Simulation summary

[DFT (LDA)] rhodochrosite (MnCO3) (R-3c): V/N = 9.5 Å³/atom; vs measured: volume 10.28 Å³/atom (diffraction)
[DFT (PBEsol)] BaNiF4 (Cmc21): V/N = 14.2 Å³/atom; vs measured: volume 14.59 Å³/atom (296 K, diffraction)
[DFT (r2SCAN)] Bi12SiO20 (I23): V/N = 15.8 Å³/atom; vs measured: volume 15.63 Å³/atom (diffraction)
[PBE0] SrN6 (Fddd): V/N = 15.2 Å³/atom
[DFT (PBEsol)] beta-UO3 (P21): V/N = 15.2 Å³/atom; vs measured: UO3 (Pm-3m): volume 17.82 Å³/atom (diffraction)
[rev-vdW-DF2] monoclinic Ni3Ta: V/N = 12.2 Å³/atom; vs measured: Ni3Ta (Pmmn): volume 12.34 Å³/atom (diffraction)
[vdW-DF3-opt2] monoclinic CuO (C2/c): V/N = 10.9 Å³/atom; vs measured: volume 10.11 Å³/atom (diffraction)
[PBE+D3] Na2Ta4O11 (R-3c): V/N = 12.1 Å³/atom; vs measured: volume 11.99 Å³/atom (diffraction)
[r2SCANh] K3SbS4 (Cmc21): V/N = 29.4 Å³/atom; vs measured: volume 29.12 Å³/atom (diffraction)
[rev-vdW-DF2] akimotoite (MgSiO3) (R-3): V/N = 8.9 Å³/atom; vs measured: volume 8.75 Å³/atom (diffraction)
[B3LYP] RbPSe6 (Pca21) (remark: it relaxed far from the starting structure): V/N = 37.3 Å³/atom; vs measured: volume 28.92 Å³/atom (293 K, diffraction)
[r2SCANh] Ca5B3O9F (Cm): V/N = 12.5 Å³/atom; vs measured: volume 12.59 Å³/atom (diffraction)